Calculations on CrCuTe4 (space group P2/m) (-1.5% biaxial strain in the (100) plane) with r2SCAN yield a V/N of 26 Å³/atom.
With r²SCAN+SOC, we obtain for ZnPd2Al4 (space group Cmmm) a V/N of 16 Å³/atom.
Calculations on Hg4S3Se3Zn2 (space group P3m1, #156) ((0001)-plane biaxial strain: -2.25%) with PBEsol+U yield a V/N of 24 Å³/atom.
Calculations on hexagonal BMg3N3 with MS1 yield a V/N of 12 Å³/atom. In experiments on it, the volume is 12.46 Å³/atom (diffraction).
Calculations on the Sr-Hg-Sn compound SrHgSn (space group P63mc, #186) with PBEsol yield a V/N of 28 Å³/atom.
Calculations on the Ti-Mo-Cu-Ni compound Ti3MoCuNi (space group I4/mmm, #139) with PET-OMat-S (machine-learned potential) yield a V/N of 15 Å³/atom.
Calculations on the Ta-Ag compound Ta5Ag (space group P2/m, #10) with BEEF-vdW yield a V/N of 18 Å³/atom.
With r²SCAN+rVV10, we obtain for the scandium hafnium carbide ScHfC2 (space group P63/mmc, #194) a V/N of 13 Å³/atom.
With HSE06, we obtain for Mg2V3O8 (space group P63mc) (remark: doubtful: the cells may differ in a second way, such as a distortion that only some of them made, so their differences needn't come from the stated change) a V/N of 10 Å³/atom.
With HSE06, we obtain for HfOS (space group P4/nmm) a V/N of 13 Å³/atom.
Calculations on the Co-Ni compound Co4Ni (space group Immm, #71) ((100)-plane biaxial strain: +2.4%) with PBEsol yield a V/N of 11 Å³/atom.
Calculations on the copper iodide CuI (space group C2/m, #12) with r²SCAN+D3(BJ) yield a V/N of 30 Å³/atom. In the lab, CuI (F-43m) shows a volume of 29.08 Å³/atom (diffraction).
Calculations on Mn2Fe2N (space group P4/mmm) with HISS yield a V/N of 13 Å³/atom.
With PET-OMat-S (machine-learned potential), we obtain for Mg2MoO8Sc2W (space group C2/m, #12) (uniaxial [010] strain of +0.75%) (remark: not the ground state; doubtful: it relaxed to a cell whose proportions differ from the given one's by over 8%) a V/N of 13 Å³/atom.
With HSEsol, we obtain for As2CdMgP2Sn2 (space group P1, #1) (uniaxial [100] strain of +3%) a V/N of 26 Å³/atom.
Calculations on the sodium tin phosphide NaSnP (space group R3m, #160) with HSE06 yield a V/N of 26 Å³/atom.